First-principles data

Within r2SCAN meta-GGA, Co$_{3}$GeAl$_{2}$ in P4/mmm, tetragonal is found to have a density of electronic states g(E) within roughly 0.2 eV on either side of the Fermi level of 0.340 states/eV per atom, a spin polarization near the Fermi level of 50.17 % and a largest local magnetic moment (spin contribution) of 0.729 μ_B.

Within GGA-PBEsol, Al$_{4}$BP$_{5}$ in R3m, rhombohedral is found to have a ΔE$_{f}$ of -0.38 eV atom⁻¹.

CdSe in R3m (-3% uniaxial strain along [1-100], other dimensions held) was studied in PET-MAD-S 1.6 (machine-learned potential), where its strain energy equals 5.802 meV atom⁻¹ and its stress along the uniaxial loading direction (positive for tension) equals -2.153 GPa.

HfNbMo$_{2}$ in Pm, monoclinic was studied in GGA-PBEsol, where its ν (Hill average) equals 0.348, its polycrystalline P-wave velocity equals 4.996 km/s, its transverse sound velocity v$_{t}$ of the polycrystalline aggregate equals 2.410 km/s and its Debye characteristic temperature from elastic data equals 313.7 K.

Experimentally, Cu2As (P4/nmm) has a volume of 14.21 Å³/atom (diffraction). Cu2As in P4/nmm was studied in r2SCAN meta-GGA, where its cell volume per atom equals 14.0 Å³ per atom.

Within GGA-PBEsol, PuCl3 in P63/m (+1.5% biaxial strain in the (0001) plane) is found to have a relative change in the (0001) interplanar spacing of -1.312 %.

ZnIn$_{2}$SnN$_{4}$ in I$\bar{4}$, tetragonal was studied in PET-OMAD-S (machine-learned potential), where its softest optical mode frequency at q = 0 (negative if unstable) equals 120.6 1/cm.

Within GGA-PBEsol, Ta$_{2}$Se in P4/nmm, tetragonal (ε = -2.4% along [110], all other strain components zero) is found to have a density of electronic states g(E) within roughly 0.2 eV on either side of the Fermi level of 0.678 states/eV per atom.

Within r2SCAN meta-GGA, BeCd2O3 in Imm2 is found to have a cell volume per atom of 12.5 Å³ per atom.

ordered Mg$_{0.2}$Cd$_{0.8}$Te in I$\bar{4}$m2, tetragonal ((001) in-plane biaxial strain of -3%, no out-of-plane cell relaxation) was studied in r2SCAN meta-GGA, where its strain energy equals 17.86 meV atom⁻¹ and its mean in-plane normal stress in the tension-positive convention equals -2.920 GPa.

AuGeSb in P2$_{1}$3, cubic was studied in DFT-LDA (remark: doubtful), where its density of electronic states g(E) within roughly 0.4 eV on either side of the Fermi level equals 0.392 states/eV per atom.

Within EAM (force field), CoCu in Amm2 is found to have a cell volume per atom of 11.5 Å³ per atom.

ordered Cd$_{0.75}$Mg$_{0.25}$Se$_{0.75}$Te$_{0.25}$ in P3m1, trigonal was studied in GGA-PBEsol, where its softest optical mode frequency at q = 0 (negative if unstable) equals 26.60 1/cm.

SiBr4 in I-43m was studied in DFT-LDA, where its theoretical band-gap energy equals 4.33 eV.

RaPdBr$_{6}$ in R$\bar{3}$m, rhombohedral was studied in optB86b-vdW, where its ΔE$_{f}$ equals -1.26 eV atom⁻¹.

Within MS-B86bl, CaCdNH in P6$_{3}$mc, hexagonal is found to have a ΔE$_{f}$ of -0.21 eV atom⁻¹.

Within r2SCAN+D3(BJ)+SOC, Sc$_{2}$IrAg in P4/mmm, tetragonal is found to have a cell volume per atom of 17.6 Å³ per atom.

YSc$_{4}$GaN$_{6}$ in P$\bar{3}$m1, trigonal was studied in HSE06 hybrid DFT, where its theoretical smallest direct gap equals 2.193 eV.

Within r2SCAN meta-GGA, Sr4ZnTl in P4/mmm is found to have a volumetric mass density of 4.397 g/cm³, a nearest-neighbor distance averaged over all atoms of 3.433 Å, an a-axis lattice constant of 4.013 Å, a length of lattice vector c of 14.55 Å and a Tl-site bond length averaged over the 8 nearest neighbours of 3.482 Å.

ordered Hf$_{1.5}$Ti$_{0.5}$Rh in P4mm, tetragonal ((001) in-plane biaxial strain of -2.25%, no out-of-plane cell relaxation) was studied in GGA-PBEsol, where its density of electronic states g(E) within roughly 0.2 eV on either side of the Fermi level equals 0.614 states/eV per atom, its strain energy equals 21.68 meV atom⁻¹ and its mean in-plane normal stress in the tension-positive convention equals -9.254 GPa.

Within HSE03, ordered Hf$_{0.75}$Zr$_{0.25}$C in Pm$\bar{3}$m, cubic is found to have a cell volume per atom of 12.6 Å³ per atom.

Within rVV10, Na2RuBr6 in R-3 is found to have a softest optical mode frequency at q = 0 (negative if unstable) of 35.75 1/cm.

NiZnAl in P4$_{2}$/mmc, tetragonal (same cell size and shape as NiZnGa) was studied in GGA-PBEsol, where its ρλ perpendicular to the c-axis equals 8.782 10⁻¹⁶ Ω m² and its product of resistivity and electron mean free path along the c direction equals 13.58 10⁻¹⁶ Ω m².

Within r2SCAN meta-GGA, tungstia in Im$\bar{3}$, cubic is found to have a softest optical mode frequency at q = 0 (negative if unstable) of -283.1 1/cm.

GeAs$_{2}$STe$_{3}$ in R3m, rhombohedral was studied in rev-vdW-DF2, where its cell volume per atom equals 27.2 Å³ per atom.

Within HISS, TlSbF$_{4}$ in C2, monoclinic (ε$_{biax}$ = +2% in the (001) plane) is found to have a theoretical smallest direct gap of 5.854 eV.

Al3InP3As in Pmm2 was studied in GGA-PBEsol, where its static relative permittivity equals 11.5.

Within GGA-PBEsol, ordered Mg$_{0.75}$Zn$_{0.25}$O in I$\bar{4}$2m, tetragonal is found to have a ΔE$_{f}$ of -2.35 eV atom⁻¹.

In experiments on BeO (P63mc), the volume is 6.90 Å³/atom (diffraction). BeO in F-43m was studied in MS-PBEl, where its cell volume per atom equals 7.0 Å³ per atom.

Within DFT-LDA, KInO2 in P-3m1 is found to have an electron effective mass of 0.30 m₀.

Ti$_{7}$TaC$_{4}$ in R3m, rhombohedral was studied in HSE06 hybrid DFT, where its softest optical mode frequency at q = 0 (negative if unstable) equals 165.9 1/cm.

LiLa$_{2}$AuO$_{2}$Se$_{2}$ in P$\bar{4}$m2, tetragonal was studied in AM05 (remark: doubtful), where its relative permittivity ε$_{r}$ (electronic contribution, averaged over directions) equals 7.911 and its n$_{avg}$ (long-wavelength limit, mean over directions) equals 2.813.